Simulation summary

Experimentally, NiTe2 (P-3m1) has a bulk modulus of 53.3 GPa (synchrotron powder XRD at room temperature). DFT-r2SCAN gives NiTe$_{2}$ (nickel ditelluride) (Pa$\bar{3}$, No. 205) a dω/dP of the highest-frequency phonon of 6.2 cm-1/GPa, a γ$_{i}$ of the highest-frequency mode of 1.75, a smallest Gruneisen parameter of phonon modes at 50 cm-1 and above of -1.9 and a volumetric elastic modulus of 50 GPa.
DFT-r2SCAN gives Ba$_{2}$Si (dibarium silicide) (Pnma, No. 62) a dω/dP of the highest-frequency phonon of 10.4 cm-1/GPa, a γ$_{i}$ of the highest-frequency mode of 1.16, a smallest Gruneisen parameter of phonon modes at 50 cm-1 and above of -0.3 and a volumetric elastic modulus of 24 GPa.